Crystal	Space group	Case	Functional	Result	experiment
V<sub>2</sub>Pb<sub>2</sub>BaO<sub>8</sub>	R-3m	-	r²SCAN	crystal density 6.72 g/cm^3; cohesive energy (E<sub>coh</sub>) 5.48 eV/atom	-
W<sub>4</sub>Na<sub>3</sub>O<sub>13</sub>	I4/mmm	non-spin-polarized	r²SCAN+U	computed E<sub>gap</sub> 0.00 eV	-
Na5Mn5P4N	P4/n	-	r²SCAN	net spin moment 0.00 Bohr magnetons per atom	-
MnICl	Pmn2<sub>1</sub>	-	r²SCAN+U+rVV10	largest altermagnetic band splitting 0.27 eV; mean altermagnetic spin-splitting energy ⟨ΔE⟩ 0.036 eV; energy gain of the most stable altermagnetic configuration over the lowest non-altermagnetic one 9.3 meV per magnetic atom	-
LaB<sub>2</sub>C<sub>2</sub>	P4/mbm	-	r²SCAN	crystal density 5.28 g/cm^3; energy above the lowest-energy combination of other phases -99 meV atom⁻¹; DOS(E<sub>F</sub>) 0.17 per eV per atom	-
L10 PdZn	P4/mmm	-	r²SCAN	net spin moment 0.00 Bohr magnetons per atom	-
CuNi<sub>2</sub>H<sub>4</sub>P<sub>2</sub>O<sub>10</sub>	P2<sub>1</sub>/c	-	HSE06	computed E<sub>gap</sub> 4.23 eV	-
TiCl<sub>2</sub>	Fd-3m	-	r²SCAN+U+rVV10	net spin moment 0.00 Bohr magnetons per atom	-
InAgMg	F-43m	-	r²SCAN	net spin moment 0.00 Bohr magnetons per atom	-
Tl<sub>8</sub>Rb<sub>2</sub>S<sub>5</sub>	P1	-	GGA-PBEsol	computed E<sub>gap</sub> 0.63 eV	-
Cu2MnGa	P4/nmm	-	r²SCAN+rVV10	E<sub>form</sub> -0.12 eV/atom	-
CaAl2ThO6	Pmc21	-	HSE06	computed E<sub>gap</sub> 6.52 eV	-
TlNaS<sub>2</sub>	I-42d	-	GGA-PBEsol	V/N 27.6 A^3/atom	-
CsPbBr3	P-1	-	r²SCAN+rVV10	V/N 40.0 A^3/atom	CsPbBr3 (Pnma): volume 39.66 Å³/atom (293 K, diffraction)
HCl<sub>2</sub>O<sub>2</sub>I	P2<sub>1</sub>	-	HSE06	computed E<sub>gap</sub> 2.23 eV	-
Re<sub>2</sub>BaKO<sub>6</sub>	P4/mmm	non-spin-polarized	r²SCAN	V/N 12.4 A^3/atom	-